L10 MnPd (P4/mmm) | DFT (LDA) (remark: not the ground state; doubtful) | average DOS within approximately ±0.2 eV of the Fermi level: 0.543 states/eV per atom
Be5Zn (P6/mmm, #191), same cell size and shape as Be5Sc | DFT-PBE | average DOS within approximately ±0.2 eV of the Fermi level: 0.211 states/eV per atom
Pt4GeSi3 (Pm, #6), -1% strain applied along the [100] axis | DFT-PBEsol | average DOS within approximately ±0.2 eV of the Fermi level: 0.235 states/eV per atom | total energy per atom referenced to zero strain: 0.948 meV atom⁻¹ | uniaxial normal stress (compression negative): -1.907 GPa
Mn3Fe3Sn2 (P-6m2, #187) | revTPSS | average DOS within approximately ±0.2 eV of the Fermi level: 0.761 states/eV per atom | degree of spin polarisation around EF: 15.10 % | highest spin moment of any atom: 1.923 μB
SnPt2Se6 (P-3m1, #164), biaxial ε∥ = +2%, (0001) plane | DFT (LDA) | average DOS within approximately ±0.2 eV of the Fermi level: 0.163 states/eV per atom
TiPb2S4Se2 (P-3m1) | DFT (LDA) | average DOS within approximately ±0.2 eV of the Fermi level: 0.478 states/eV per atom
SrHg2Si2 (Imm2), +2.4% biaxial strain in the (001) plane, other dimensions held | DFT-PBEsol | average DOS within approximately ±0.2 eV of the Fermi level: 0.335 states/eV per atom
TiWCN (R3m, #160) | SCAN | average DOS within approximately ±0.2 eV of the Fermi level: 0.318 states/eV per atom | mean Fermi velocity ⟨vF⟩: 6.447 10⁵ m/s
SnReSe4 (P2/m, #10), at a pressure of 0.5 GPa | DFT-PBEsol | average DOS within approximately ±0.2 eV of the Fermi level: 0.646 states/eV per atom | highest spin moment of any atom: 0.000 μB
Ba2FeWO6 (Fm-3m) | DFT (LDA) | average DOS within approximately ±0.2 eV of the Fermi level: 0.220 states/eV per atom | degree of spin polarisation around EF: -100 % | highest spin moment of any atom: 3.579 μB [lab value: Ba2FeWO6 (I4/m): ordered moment 3.49 μB (for Fe, 10 K, neutron powder diffraction)]
triiron boride (Cmcm, #63) | DFT-PBEsol (remark: doubtful) | average DOS within approximately ±0.2 eV of the Fermi level: 0.910 states/eV per atom
PbTi2SnS6 (P4/mmm, #123) | rev-vdW-DF2 (remark: doubtful) | average DOS within approximately ±0.2 eV of the Fermi level: 0.266 states/eV per atom
CaHgAs (P6_3/mmc, #194) | DFT-PBE | average DOS within approximately ±0.2 eV of the Fermi level: 0.410 states/eV per atom
LaCu2 (P6/mmm, #191), biaxial ε∥ = -1.5%, (11-20) plane | DFT (LDA) | average DOS within approximately ±0.2 eV of the Fermi level: 0.617 states/eV per atom | mean Fermi velocity ⟨vF⟩: 5.304 10⁵ m/s
Si4CGe3 (Amm2), -0.8% uniaxial strain along [010] | PBE+D3(BJ) (remark: doubtful) | average DOS within approximately ±0.2 eV of the Fermi level: 0.108 states/eV per atom
BaZrSb6 (C2/m), +2.4% biaxial strain in the (001) plane, other dimensions held | DFT-PBE (remark: doubtful) | average DOS within approximately ±0.2 eV of the Fermi level: 0.269 states/eV per atom
cobalt digermanide (Cmmm, #65) | WC | average DOS within approximately ±0.2 eV of the Fermi level: 0.662 states/eV per atom
zinc-blende SnGe | revPBE (remark: doubtful) | average DOS within approximately ±0.2 eV of the Fermi level: 0.047 states/eV per atom
PdCu5Sn2 (Pm, #6), +1% strain applied along the [100] axis | AM05 | average DOS within approximately ±0.2 eV of the Fermi level: 0.304 states/eV per atom
PtSn4 (Ccce), -3% uniaxial strain along [001] | DFT-PBE | average DOS within approximately ±0.2 eV of the Fermi level: 0.368 states/eV per atom
TaW3Mo2 (Cm) | DFT-PBEsol | average DOS within approximately ±0.2 eV of the Fermi level: 0.415 states/eV per atom
GaY2BSb4 (Pm, #6) | TPSS | average DOS within approximately ±0.2 eV of the Fermi level: 0.299 states/eV per atom
ZrTiTe4 (P-3m1, #164) | rev-vdW-DF2 | average DOS within approximately ±0.2 eV of the Fermi level: 0.404 states/eV per atom
Bi2RuFeO6 (R3, #146), biaxial ε∥ = +1%, (0001) plane | DFT-PBEsol (remark: doubtful) | average DOS within approximately ±0.2 eV of the Fermi level: 0.667 states/eV per atom | degree of spin polarisation around EF: 20.15 %
hexagonal disilver oxide, biaxial ε∥ = +1.5%, (0001) plane | DFT-PBEsol | average DOS within approximately ±0.2 eV of the Fermi level: 0.606 states/eV per atom | mean Fermi velocity ⟨vF⟩: 3.992 10⁵ m/s | total energy per atom referenced to zero strain: 1.320 meV atom⁻¹ | mean in-plane stress (negative in compression): 1.171 GPa
CuAuZn2Ge2 (R3m, #160), -3% strain along the [0001] axis, no transverse cell relaxation | DFT-PBEsol | average DOS within approximately ±0.2 eV of the Fermi level: 0.296 states/eV per atom | total energy per atom referenced to zero strain: 7.355 meV atom⁻¹ | uniaxial normal stress (compression negative): -4.519 GPa
ScNbSi2 (Amm2, #38), same cell size and shape as ScNbGe2 | rSCAN | average DOS within approximately ±0.2 eV of the Fermi level: 0.568 states/eV per atom | mean Fermi velocity ⟨vF⟩: 3.868 10⁵ m/s
AlB2-type niobium diboride (P6/mmm, #191), biaxial ε∥ = +2.4%, (0001) plane | DFT-PBEsol | average DOS within approximately ±0.2 eV of the Fermi level: 0.308 states/eV per atom | mean Fermi velocity ⟨vF⟩: 8.483 10⁵ m/s | total energy per atom referenced to zero strain: 18.40 meV atom⁻¹ | mean in-plane stress (negative in compression): 13.49 GPa
MnBi2SnO6 (Cm, #8) | DFT (LDA) | average DOS within approximately ±0.2 eV of the Fermi level: 0.108 states/eV per atom | degree of spin polarisation around EF: 17.30 % | highest spin moment of any atom: 4.491 μB
AuBiO2 (P4mm, #99) | PBE+D4 (remark: doubtful) | average DOS within approximately ±0.2 eV of the Fermi level: 0.186 states/eV per atom
AgIn4 (I4/mmm, #139), same cell size and shape as CuIn4 | DFT (LDA) | average DOS within approximately ±0.2 eV of the Fermi level: 0.409 states/eV per atom
Nb2V2GeSi (P4mm, #99) | DFT-PBEsol | average DOS within approximately ±0.2 eV of the Fermi level: 0.517 states/eV per atom